When unstrained H4MnO2Cl2 (C2/m) is measured, the volume is 13.22 Å³/atom (diffraction). DFT (r2SCAN) gives H$_{4}$MnO$_{2}$Cl$_{2}$ (C2/m, no. 12) (-1.5% uniaxial strain along [001]) (remark: not the ground state) a cell volume per atom of 12.8 Å^3/atom. HSEsol gives C$_{7}$Br$_{5}$N (Pc, no. 7) a calculated minimum vertical band gap of 3.870 eV. DFT-PBEsol gives PuAl2 (P6/mmm) (remark: not the ground state) a cell volume per atom of 19.0 Å^3/atom. PET-OMat-S (machine-learned potential) gives Mg2Cd2S2TeSe (Pm) a ΔH$_{f}$ of -0.90 eV per atom. HSE06+D3 gives CH$_{3}$F$_{2}$NOS (P$\bar{1}$, no. 2) (+2% biaxial strain in the (100) plane) a calculated minimum vertical band gap of 7.020 eV, an energy relative to the unstrained structure of 0.038 meV per atom and an average in-plane normal stress (+ tensile, − compressive) of 0.294 GPa. WC gives MgCd$_{2}$SSe$_{2}$ (P$\bar{3}$m1, no. 164) a calculated minimum vertical band gap of 0.935 eV. hybrid DFT (HSE06) gives PdSc$_{2}$Si$_{2}$ (C2/m, no. 12) a ΔH$_{f}$ of -1.03 eV per atom. DFT-PBEsol predicts that cadmium metagermanate (R$\bar{3}$c, no. 167) (remark: doubtful) has an ε$_{s}$ of 51.5. PET-OMat-S (machine-learned potential) gives Sn$_{3}$Nb$_{4}$ (I4/mmm, no. 139) an elastic stiffness coefficient c$_{44}$ of 59.04 GPa, a Poisson's ratio (Voigt–Reuss–Hill average) of 0.296, a longitudinal wave velocity of the polycrystalline aggregate of 4.989 km/s, a transverse wave speed c$_{T}$ in a polycrystalline solid of 2.687 km/s and a Θ$_{D}$ (elastic) of 329.5 K. PET-OMat-S (machine-learned potential) predicts that Ga$_{5}$CoU (P4/mmm, no. 123) (+3% uniaxial strain along [001]) has a lowest optical-branch frequency at the BZ center (negative for an imaginary mode) of 99.51 cm⁻¹. optB88-vdW gives Zn$_{2}$CdMg$_{2}$Se$_{5}$ (I$\bar{4}$m2, no. 119) a direction-averaged hole mass m$_{h}$ (harmonic mean) of 0.385 m_0. TM predicts that CrGa$_{2}$TeO$_{8}$ (Cmmm, no. 65) (+1.2% biaxial strain in the (001) plane) has a net magnetic moment μ of 0.17 μB/atom. mBJ gives monoclinic Ge8H19AlCl2N2 (No. 4) a calculated minimum vertical band gap of 4.325 eV. HSE03 predicts that PdAuAl2 (P4/mmm) has a calculated energy gap of 0.00 eV. PBEsol+SOC gives Al$_{3}$Co$_{4}$Si (P4/mmm, no. 123) (at 10 GPa) a net magnetic moment μ of 0.12 μB/atom. When P (black phosphorus (orthorhombic layered), Cmce) at ambient pressure is measured, the band gap is 0.29 eV (2 K, photoluminescence). rVV10 predicts that P (R-3m) (at 2 GPa) has a calculated minimum vertical band gap of 2.026 eV.